First-principles data

## Se4Sn2TaTe2 in C2/m
PBEsol results
length of lattice vector a: 13.96 Å
b-axis lattice constant: 3.704 Å
lattice parameter c: 9.499 Å
mass per unit volume: 6.841 g cm⁻³
mean nearest-neighbour (NN) spacing: 2.671 Å
conventional-cell β: 102.0 °

## Al3GaInN5 in R3m
r2SCAN results
remark: without LO-TO splitting
highest optical phonon frequency at Γ: 858 1/cm

## AlAu2GaSe4 in I-42m
MACE-MPA-0 (machine-learned potential) results
min. optical phonon freq. at Γ (imag. as negative): -26.67 1/cm

## BFSe in Amm2
PBEsol+D3(BJ) results
min. optical phonon freq. at Γ (imag. as negative): 71.73 1/cm

## Ge2SiSn2 in R3m
PET-OMat-S (machine-learned potential) results
incompressibility: 48 GPa

## B2CaO6Zr in R-3c
PBEsol results
mh* (harmonic average over directions): 2.141 m_e
arithmetic mean of the Voigt and Reuss shear moduli: 45.02 GPa
isotropic Young's modulus in the Voigt–Reuss–Hill (VRH) scheme: 119.8 GPa
C11: 233.0 GPa
C12: 83.69 GPa

## Ga2S3 in Cm
PET-MAD-S 1.6 (machine-learned potential) results
E_form: -0.84 eV/atom
lab value: Ga2S3 (Cc): formation enthalpy = -122.8 kcal/mol (298 K)

## Hf2SSeSnTe4 in P1
mTASK results
density of states within about 0.4 eV of the Fermi energy: 0.317 states/eV per atom

## In2Se6Zn3 in R3
r2SCAN results
conduction-band effective mass: 0.14 m_e

## Sc2ZnSiO6 in R3
r2SCAN results
remark: without LO-TO splitting
highest optical phonon frequency at Γ: 720 1/cm

## Bi2GeO5 in Cmc21
r2SCAN results
V/N: 14.6 Å³/atom
lab value: volume = 14.46 Å³/atom (diffraction)

## Ga2InSb2 in P-3m1
OFR2 results
calculated band gap: 0.00 eV

## Cu2InRh3 in P4/mmm
r2SCAN results
mass per unit volume: 10.89 g cm⁻³
mean nearest-neighbour (NN) spacing: 2.602 Å
length of lattice vector a: 3.067 Å
lattice parameter c: 8.920 Å
avg. NN distance at the Cu site (14 neighbors): 2.766 Å

## AlAs2In2N in I-4m2
SCAN+rVV10 results
calculated band gap: 0.00 eV

## TaPd2 in I4/mmm
PBEsol results
calculated band gap: 0.00 eV

## YNiC2 in Amm2
LDA results
density of states within about 0.2 eV of the Fermi energy: 0.312 states/eV per atom
⟨vF⟩: 3.537 10⁵ m/s

## Ag5Pd in Cmmm
LDA results
density of states within about 0.2 eV of the Fermi energy: 0.272 states/eV per atom

## MgCu2HfTe4 in I-42m, -2% biaxial strain in the (001) plane
PBEsol results
remark: without LO-TO splitting
highest optical phonon frequency at Γ: 255 1/cm

## BrCl5MnTl2 in I4mm, in the unit cell of Cs2MnCl5Br
r2SCAN0 results
max. atomic spin moment ms: 3.421 Bohr magnetons

## NbMo2Si6 in C222
PBEsol results
min. optical phonon freq. at Γ (imag. as negative): 176.9 1/cm

## CaH6RuSr in F-43m
LDA results
static εr: 11.5

## CuLiNaPS4 in I-4, -0.8% (001) biaxial strain
r2SCAN results
V/N: 19.6 Å³/atom

## BiCuHfS4 in Imma
HSE06 results
calculated band gap: 1.17 eV

## AlInTi4 in P-6m2
PBEsol results
remark: doubtful
room-temperature resistivity: 154.1 micro-ohm cm